First-principles data

Formula	Symmetry	Theory	Cell volume per atom [Å³ per atom]	experiment
AuIn2	Fm-3m	PBEsol	23.4	volume = 22.91 Å³/atom (diffraction)